Calculated properties

| formula | space group | experimental value | functional | result |
|---|---|---|---|---|
| Mn3O4 | Pbam | Mn3O4 (hausmannite, I41/amd): density = 4.7 g/cm³ (printed as specific gravity) | r2SCAN+U | theoretical density 5.29 g/cc; energy above the convex hull of competing phases 71 meV per atom |
| Ca2IrAlP2 | Ibam | - | vdW-DF3-opt2 | net spin moment 0.00 μB/atom |
| α-NaMnO2 | - | ordered moment = 2.92 μB (for Mn, neutron powder diffraction) | PBE+U | largest local moment 3.37 μ_B; μ_0M_s 0.00 T; energy by which FM order is favored over the best competing order -39 meV per magnetic atom |
| K2PtAs2 | Cmcm | - | DFT (PBE) | theoretical density 4.49 g/cc; cohesive energy E_c 3.16 eV per atom |
| KRh(CN)2 | Cmcm | - | r2SCAN meta-GGA | formation energy from the elements -0.24 eV per atom |
| Ba3Ta5O15 | P4/mbm | - | r2SCAN meta-GGA | bulk modulus B 188 GPa |
| Mn2TaAs2F3 | C2 | - | PBE0 | cell volume per atom 18.8 Å³/atom |
| NpPd3Si2 | Imma | - | DFT (PBE) | largest local moment 3.87 μ_B; μ_0M_s 0.53 T; magnitude of the spin polarization at the Fermi level 52 %; energy by which FM order is favored over the best competing order 5 meV per magnetic atom |
| Ba2CaAl3Si3 | P-62m | - | r2SCAN meta-GGA | formation energy from the elements -0.43 eV per atom |
| cubic TiSnO3 | Pm-3m | - | HSE06 hybrid DFT | theoretical E_g^dir 2.07 eV |
| Cs2AgP7 | P1 | - | r2SCAN meta-GGA | net spin moment 0.00 μB/atom |
| Hf2Ti3Ni2Os3 | Cmcm | - | r2SCAN meta-GGA | net spin moment 0.00 μB/atom |
| Ba2NiIrO6 | Fm-3m | - | r2SCAN+U | theoretical density 7.89 g/cc; energy above the convex hull of competing phases -27 meV per atom |
| Cs2Sn2Se2S3 | R3 | - | HSE06 hybrid DFT | theoretical E_g^dir 2.50 eV |
| MgCuSb | Pnma | MgCuSb (F-43m): volume = 19.55 Å³/atom (diffraction) | r2SCAN meta-GGA | cell volume per atom 19.5 Å³/atom |
| Ca2PtAu | P4/mmm | - | r2SCAN meta-GGA | theoretical electronic band gap 0.00 eV |